Calculations on wurtzite InAs (ε_biax = +3% in the (0001) plane) with DFT-LDA yield a volume of 29 Å3/atom. As measured, unstrained InAs (F-43m) has a volume of 27.79 Å³/atom (diffraction).
With r²SCAN, we obtain for monoclinic VSnN₂F₂ [Pm] (remark: doubtful: it includes the strain energy of another functional's geometry) an E_f of -1.4 eV atom⁻¹.
Calculations on hexagonal MnSe [P6₃/mmc] with GGA-PBEsol (remark: not the ground state) yield a volume of 18 Å3/atom. Experiment gives MnSe (P63mc) a volume of 24.70 Å³/atom (diffraction).
Calculations on GaAl2AsSb2 [P3m1] with PET-OMAD-S (machine-learned potential) yield an E_f of -0.2 eV atom⁻¹.
With PET-OMat-S (machine-learned potential), we obtain for hexagonal FeTi₆TeS [P6̄] a lowest ω_opt(Γ) (< 0 if imaginary) of 107.1 cm^-1.
With GGA-PBEsol, we obtain for In2Ga3PAs4 [R3m] an E_f of -0.3 eV atom⁻¹.
With GGA-PBEsol, we obtain for C11b AlCr₂ [I4/mmm] (under uniaxial strain of -1% in the [110] direction) a volume of 12 Å3/atom.
Calculations on a 2D sheet of GeSb₂Se₂Te₂ with HSE (remark: doubtful) yield an ionization energy of 6.0 eV.
With rev-vdW-DF2, we obtain for monoclinic CrInBr₃ [P2₁/c] (biaxially strained by -1.5% in the (001) plane, cell otherwise fixed) an average distance from each atom to its closest neighbor of 2.656 angstrom, a smallest first-neighbour distance of chromium of 2.499 angstrom and a longest Cr bond length in the first coordination shell of 2.563 angstrom.
With PW91, we obtain for zinc-blende ZnSe [F-43m] (+3% biaxial strain in the (111) plane) a calculated direct gap Eg,dir of 0.812 eV. Experiment gives unstrained ZnSe (F-43m) a band gap of 2.6 eV (0 K).
With GGA-PBEsol, we obtain for cubic ordered Sn₀.₆₂₅Si₀.₃₇₅ [P4̄3m] an incompressibility of 55 GPa.
Calculations on trigonal ordered Mg₀.₅Zn₀.₅O [P3m1] with DFT-LDA (remark: doubtful; without LO-TO splitting) yield an ω_max(Γ) of 555 cm^-1.
With GGA-PBEsol, we obtain for a 2D sheet of FeTe a largest single-site spin moment (m_max) of 1.847 μ_B.
With GGA-PBE, we obtain for rhombohedral V₂Ag₂O₃Se₃ [R3] (P = 4 GPa) a volume of 16 Å3/atom.
With r²SCAN, we obtain for cubic In₅LiSe₈ [F4̄3m] a volume of 26 Å3/atom.
With PBE+D3, we obtain for monoclinic AlGaCu₂O₄ [P2/m] (P = 5 GPa) a calculated direct gap Eg,dir of 1.329 eV.
With GGA-PBEsol, we obtain for a 2D sheet of Sb₆STe₈ (under an in-plane biaxial strain of +0.8%) an ionization energy of 5.0 eV.
Calculations on tetragonal Fe₂PBr [P4mm] (non-spin-polarized) with DFT-LDA yield a N(E) within ~0.4 eV of EF of 0.891 states/eV per atom.
With r2SCAN+D4, we obtain for tetragonal Li₂SrSi₂ [I4/mmm] (remark: doubtful: it includes the strain energy of another functional's geometry) an E_f of -0.4 eV atom⁻¹.
With GW (G0W0 from PBE), we obtain for orthorhombic GeZrO₄ [Cmmm] a calculated direct gap Eg,dir of 2.645 eV.
With PET-OMat-S (machine-learned potential), we obtain for trigonal Ge₃Si₂C₃ [P3m1] a volume of 14 Å3/atom.
Calculations on monoclinic ordered Ta₀.₅Nb₀.₅P [Pc] (biaxially strained by +1.5% in the (001) plane, cell otherwise fixed) with DFT-LDA yield an energy relative to the unstrained structure of 11.06 meV atom⁻¹ and a mean biaxial stress (tension positive) of 7.750 GPa.
Calculations on a 2D sheet of PtSnSe₄ (under an in-plane biaxial strain of -2%) with GGA-PBEsol yield a CBM depth below vacuum of 4.6 eV.
With DFT-LDA, we obtain for tetragonal NbTiPb₂O₆ [P4/mmm] a N(E) within ~0.2 eV of EF of 0.224 states/eV per atom.
Calculations on GaAlNP [P3m1] with GGA-PBEsol yield an elastic constant C44 of 52.61 GPa.
With GGA-PBE, we obtain for trigonal MgSr₂BaGe₂O₈ [P3̄m1] (biaxially strained by -4.5% in the (0001) plane, cell otherwise fixed) an average distance from each atom to its closest neighbor of 1.929 angstrom, a smallest first-neighbour distance of barium of 2.796 angstrom and a longest Ba bond length in the first coordination shell of 2.796 angstrom.
Calculations on rhombohedral SnCdMgGeO₆ [R3] with PET-OMat-S (machine-learned potential) yield a volume of 11 Å3/atom.
With MACE-MPA-0 (machine-learned potential), we obtain for monoclinic GeHf₂O₆ [C2] (remark: without LO-TO splitting) an ω_max(Γ) of 866 cm^-1.
With GGA-PBE, we obtain for Be12Co [I4/mmm] (-1.5% biaxial strain in the (001) plane, other dimensions held) a N(E) within ~0.4 eV of EF of 0.165 states/eV per atom.
With GGA-PBE, we obtain for hexagonal Bi₂CoHf₆ [P6̄2m] (ε_biax = -1.5% in the (0001) plane) a lattice parameter a of 7.746 angstrom, a cell parameter along the c axis of 3.683 angstrom, a density ρ of 13.43 g cm⁻³, an average distance from each atom to its closest neighbor of 2.823 angstrom, a smallest first-neighbour distance of hafnium of 2.586 angstrom and a longest Hf bond length in the first coordination shell of 3.683 angstrom. In experiments on unstrained Bi2CoHf6 (P-62m), a = 7.778, c = 3.626 Å (polycrystal, powder XRD).
With MACE-MPA-0+D3(BJ) (machine-learned potential), we obtain for PtS2 [P-3m1] (+3% uniaxial strain along [1-100], other dimensions held) (remark: doubtful: it relaxed to a cell whose proportions differ from the given one's by over 8%; without LO-TO splitting) an ω_max(Γ) of 316 cm^-1. As measured, PtS2 (P-3m1) has a highest zone-centre phonon of 343 cm⁻¹ (film, Raman).
With GW (G0W0 from PBE), we obtain for tetragonal Mg₂SrN₂ [P4mm] (under uniaxial strain of -1% in the [100] direction) a calculated bandgap energy of 1.9 eV.